NaYS2 in R-3m, neutral interstitial S, 28-atom simulation cell by r2SCAN -> computed widest gap near the Fermi level 2.515 eV, computed gap between filled and empty levels 2.515 eV [lab value: NaYS2 (R-3m): band gap = 4.01 eV (doped, band edge in photoluminescence excitation)]
CdBiS2Br in C2/m, (100) surface, 6.6 Å film by r2SCAN -> electron affinity 4.09 eV
In4SnPb3 in I-42m by MACE-MPA-0 (machine-learned potential) (remark: doubtful: the cell and its end members may not have kept one structure) -> energy of mixing from InSn and InPb in the I-4m2 structure -2.675 meV/atom
Na2Al2SiGe in P4mm, Ti dopant on a Na site (next to 4 Al, 4 Ge, 4 Na and 1 Si), on 1 of 8 sublattice sites by LDA -> density of states within about 0.4 eV of the Fermi level 0.308 states/eV per atom, spin polarisation near the Fermi level 11.43 %, net spin moment of the cell 1.491 μB, largest spin moment on one atom 1.081 μB
Al4PSb3 in Pmm2, Si dopant on a P site, doped at 1 in 4, biaxially strained by +2% in the (001) plane by PBEsol -> lattice constant a 4.321 Å, lattice constant b 8.661 Å, lattice constant c 5.862 Å, mean distance from the doped site to its 4 nearest neighbours 2.477 Å, change in volume per atom 0.349 %
(11-20)-oriented ZrTiC surface in R3m, 8.0 Å slab by PBEsol -> surface energy 2.78 J/m²
(11-20)-oriented InGaNAs surface in P3m1, 7.4 Å slab by PBE -> mean distance to the nearest neighbour 2.171 Å, distance between the film's outermost nuclei 6.944 Å, shortest distance between two atoms 1.924 Å
(110)-oriented beta-cristobalite SiO2 surface in I-42d, 10.6 Å slab by PBE0@PBE -> ionization potential 9.90 eV [lab value: SiO2 (amorphous): ionisation energy = 9.4 eV]
ZnHgSeTe in R3m by PBE -> lattice constant a 4.377 Å, lattice constant c 21.74 Å
RbBiO3 in Pm-3m by LDA -> Poisson's ratio (Hill average) 0.191, longitudinal speed of sound in a polycrystal 5.104 km/s, transverse speed of sound in a polycrystal 3.156 km/s, elastic Debye temperature 417.1 K
Zr4Sc2GaTe2 in Amm2 by r2SCAN -> density 6.613 g/cm³, mean distance to the nearest neighbour 2.850 Å, lattice constant a 3.899 Å, lattice constant b 13.16 Å, lattice constant c 7.634 Å, mean distance from Sc to its 11 nearest neighbours 3.120 Å
InGa2Al2As5 in R3m by r²SCANh -> computed widest gap near the Fermi level 1.365 eV, computed gap between filled and empty levels 1.365 eV
hcp Hf in P63/mmc, neutral lattice vacancy, 36-atom simulation cell by PBE -> mean outward shift of the defect site's first shell of neighbours -0.012 Å, largest shift of a host atom 0.032 Å
Cd2ZnSeTe2 in P3m1, (11-20) surface, 6.6 Å film by PBEsol -> surface energy 0.31 J/m²
WMo3 in Immm, Ta dopant on a Mo site (next to 6 Mo and 2 W), doped with 16.7% tantalum by PBEsol -> lattice constant a 3.153 Å, lattice constant b 4.457 Å, lattice constant c 8.928 Å, mean distance from the doped site to its 8 nearest neighbours 2.740 Å, change in volume per atom 1.562 %
α-GeSe in Pnma, neutral Ge-on-Se antisite, 32-atom cell, Se-rich by SevenNet-0 (machine-learned potential) (remark: doubtful: it includes the strain energy of another functional's geometry) -> defect formation energy 1.90 eV
GeSi3C3Sn in P3m1, Sb dopant on a Ge site, on 1 of 4 sublattice sites by PBE -> density of states within about 0.4 eV of the Fermi level 0.195 states/eV per atom
(11-20)-oriented GeS surface in R3m, 5.6 Å slab by HSE06@PBE -> computed smallest direct gap 1.325 eV [lab value: bulk GeS (Pnma): smallest direct gap = 1.7 eV (single crystal, 20 K, photoreflectance)]
Al5PAs4 in R3m, (11-20) surface, 8.0 Å film by PBE -> surface energy 0.72 J/m²
C11b NbSi2 in I4/mmm, Re dopant on a Nb site, on 1 of 9 sublattice sites by LDA -> density of states within about 0.4 eV of the Fermi level 0.302 states/eV per atom
Mg3ZnO4 in Pm-3m by HSE06@PBE -> computed widest gap near the Fermi level 4.267 eV, computed gap between filled and empty levels 4.267 eV
fcc Au by PBE -> density of states within about 0.2 eV of the Fermi level 0.285 states/eV per atom, mean Fermi velocity 13.33 10⁵ m/s
(110)-oriented bcc Mo surface, 6.6 Å slab by WC -> density of states within about 0.2 eV of the Fermi level 1.020 states/eV per atom
CaPdBr6 in R-3, Ag substituting for Pd, 1 in 4 by PBEsol -> net spin moment of the cell 0.997 μB, largest spin moment on one atom 0.202 μB